{"formula": "ZrO2", "sg": "P42/nmc, no. 137", "case": "(100) surface, 9.0 Å film", "xc": "PW91", "electron affinity (EA) [eV]": 2.0, "experiment": "ZrO2 (phase not stated): electron affinity = 2.5 eV"}
{"formula": "ZrSe2", "sg": "P21/c, no. 14", "case": "(100) surface, 12.8 Å film", "xc": "DFT (PBEsol)", "electron affinity (EA) [eV]": 5.2, "experiment": "ZrSe2 (P-3m1): electron affinity = 5.02 eV ((001) face, photoemission threshold minus known band gap)"}
{"formula": "ZrSn3Se8", "sg": "P-3m1, no. 164", "case": "two-dimensional (2D) nanosheet, 1 layer", "xc": "PBE+D3(BJ)", "electron affinity (EA) [eV]": 5.7}
{"formula": "demicheleite-(I) (BiSI)", "case": "(010) surface, 4.2 Å film", "xc": "HSE06@PBE", "electron affinity (EA) [eV]": 3.9, "experiment": "BiSI (Pnma): electron affinity = 4.3 eV (film, nanostructure, UPS ionisation energy minus optical gap)"}
{"formula": "Al2PAs", "sg": "P3m1, no. 156", "case": "(11-20) surface, 7.9 Å film", "xc": "DFT-LDA", "electron affinity (EA) [eV]": 4.0}
{"formula": "SnGeSb4Se4Te4", "sg": "Cm, no. 8", "case": "two-dimensional (2D) nanosheet, 1 layer", "xc": "DFT-LDA", "remark": "doubtful", "electron affinity (EA) [eV]": 5.1}
{"formula": "delta-GaSe", "case": "two-dimensional (2D) nanosheet, 2 layers", "xc": "HSE06@PBE", "electron affinity (EA) [eV]": 3.6, "experiment": "GaSe (phase not stated): electron affinity = 3.35 eV"}
{"formula": "MgZnSe2", "sg": "R-3m, no. 166", "case": "(10-10) surface, 4.4 Å film", "xc": "DFT (r2SCAN)", "electron affinity (EA) [eV]": 4.3}